C15 ZrFe2 in Fd-3m
functional: r²SCAN+D3
net spin moment: 1.2 Bohr magnetons per atom
measured: saturation moment per atom = 1.07 μB (C15)

GdNi in #63
functional: r²SCAN+D4
net spin moment: 3.7 Bohr magnetons per atom
measured: saturation moment per atom = 3.6 μB (orthorhombic CrB type, earlier magnetization measurement)

NiWO$_4$ in #13
functional: GGA-PBE
remark: in its own antiferromagnetic order
net spin moment: 0.0 Bohr magnetons per atom

rutile-type CoF$_2$
functional: r²SCAN+U
remark: in its own antiferromagnetic order
net spin moment: 0.0 Bohr magnetons per atom

NiSO4 in Cmcm
functional: PBE+D3
remark: D3 may have made this false; in its own antiferromagnetic order
net spin moment: 0.0 Bohr magnetons per atom

PrRu4P12 in Im-3
functional: rVV10
remark: 4f moments left out
net spin moment: 0.0 Bohr magnetons per atom

rocksalt UO
functional: r²SCANh
net spin moment: 1.1 Bohr magnetons per atom

C15 TaCo$_2$ in #227
functional: MS2
remark: in its own antiferromagnetic order
net spin moment: 0.0 Bohr magnetons per atom